| crystal | symmetry | case | functional | result | experiment |
|---|---|---|---|---|---|
| scheelite-type calcium molybdenum oxide | - | - | PET-OMAD-S (machine-learned potential) | elastic constant C44 32.68 GPa; Poisson's ratio (Hill average) 0.311; longitudinal speed of sound in a polycrystal 5.434 km/s; transverse speed of sound in a polycrystal 2.847 km/s; elastic Debye temperature 405.7 K | C44 = 36.9 GPa (single crystal, 293 K), Poisson's ratio = 0.29, longitudinal speed of sound = 5.634 km/s (293 K, Hill average from single-crystal elastic constants), transverse speed of sound = 3.06 km/s (293 K, Hill average from single-crystal elastic constants), Debye temperature = 432.8 K (298 K, from elastic constants, Hill average from single-crystal elastic constants, ultrasonic pulse) |
| C₂Ta | P6/mmm, #191 | - | r²SCAN | density of states within about 0.2 eV of the Fermi level 0.427 states/eV per atom; mean Fermi velocity 7.946 10⁵ m/s; Drude plasma energy (mean over directions) 10.03 eV; Drude plasma energy (in the basal plane) 10.14 eV; Drude plasma energy (along c) 9.819 eV; resistivity times mean free path, ρλ (mean over directions) 4.639 10⁻¹⁶ Ω m² | - |
| MoNW | I4̄m2, #119 | - | GGA-PBEsol | density of states within about 0.2 eV of the Fermi level 0.644 states/eV per atom; Drude plasma energy (mean over directions) 5.271 eV; Drude plasma energy (in the basal plane) 5.582 eV; Drude plasma energy (along c) 4.587 eV; resistivity times mean free path, ρλ (mean over directions) 8.080 10⁻¹⁶ Ω m²; resistivity times mean free path, ρλ (in the basal plane) 7.281 10⁻¹⁶ Ω m² | - |
| zinc-blende ZnSe | F-43m | - | PBE0@PBE | calculated band gap 3.07 eV | band gap = 2.6 eV (0 K) |
| HfMoC | P3m1 | - | r²SCAN | volume 14.1 Å³/atom | - |
| C₂HfSi | P3m1, #156 | -0.8% isotropic strain within the (0001) plane | revPBE | mean electron mass 0.39 m_e | - |
| CNTaTi | P4/mmm, #123 | - | PET-OMAD-S (machine-learned potential) | bulk modulus 289 GPa | - |
| Au | Fm-3m | at 6 GPa | PET-OMAD-S (machine-learned potential) | shear modulus (Hill average) 24.46 GPa; Young's modulus (Hill average) 70.47 GPa; elastic constant C11 215.5 GPa; elastic constant C12 188.0 GPa; elastic constant C44 35.95 GPa; Poisson's ratio (Hill average) 0.440 | Au (Fm-3m) at ambient pressure: shear modulus = 28 GPa (hard), C11 = 186 GPa (single crystal, 298 K, adiabatic), Poisson's ratio = 0.42; Au (cubic, Fm-3m) at ambient pressure: C44 = 42 GPa (single crystal, 296.5 K); Au (fcc, Fm-3m) at ambient pressure: Young's modulus = 80 GPa (293 K), C12 = 157 GPa (single crystal, 298 K) |
| 211 MAX phase AlCNb₂ | - | +2.4% uniaxial strain parallel to [0001] | GGA-PBEsol | lattice constant a 3.071 Å; lattice constant c 14.18 Å; density 6.446 g/cm³; mean distance to the nearest neighbour 2.353 Å; shortest distance from C to its first shell of neighbours 2.171 Å; longest distance from C to its first shell of neighbours 2.171 Å | unstrained AlCNb2 (P63/mmc): a = 3.103, c = 13.83 Å, density = 6.5 g/cm³ (theoretical density from lattice parameters) |
| C₄Nb₃Zr | Pm3̄m, #221 | - | PET-OMAD-S (machine-learned potential) | shear modulus (Hill average) 150.4 GPa; Young's modulus (Hill average) 378.4 GPa; highest zone-centre vibration of the computed cell 640.1 cm⁻¹; energy of mixing from ZrC and NbC in the Fm-3m structure -16.43 meV/atom; Poisson's ratio (Hill average) 0.258; longitudinal speed of sound in a polycrystal 7.782 km/s | - |
| double perovskite barium zinc tungstate | - | - | PET-OMAD-S+D3(BJ) (machine-learned potential) | mean lattice thermal conductivity at 300 K 4.568 W/(m K); mean lattice thermal conductivity at 300 K with a single isotope of each element 4.598 W/(m K) | - |
| H₄Na₂Pt | I4/mmm, #139 | +1% isotropic strain within the (001) plane | GGA-PBEsol | volume 13.0 Å³/atom | unstrained H4Na2Pt (I4/mmm): volume = 13.49 Å³/atom (diffraction) |
| NiAs-type SnCu | P63/mmc | at 6 GPa | DFT-LDA | density of states within about 0.2 eV of the Fermi level 0.279 states/eV per atom; mean Fermi velocity 11.81 10⁵ m/s; Drude plasma energy (mean over directions) 8.457 eV; Drude plasma energy (in the basal plane) 8.795 eV; Drude plasma energy (along c) 7.736 eV; resistivity times mean free path, ρλ (mean over directions) 8.872 10⁻¹⁶ Ω m² | - |
| zinc-blende GeSi | F4̄3m, #216 | -1% isotropic strain within the (001) plane | WC | mean electron mass 0.26 m_e | - |
| antifluorite dipotassium telluride | - | - | GW (G0W0 from LDA) | calculated band gap 3.63 eV | - |
| ScRu | Pm-3m | on the lattice of ScAg | AM05 | density of states within about 0.2 eV of the Fermi level 1.191 states/eV per atom; mean Fermi velocity 4.328 10⁵ m/s | - |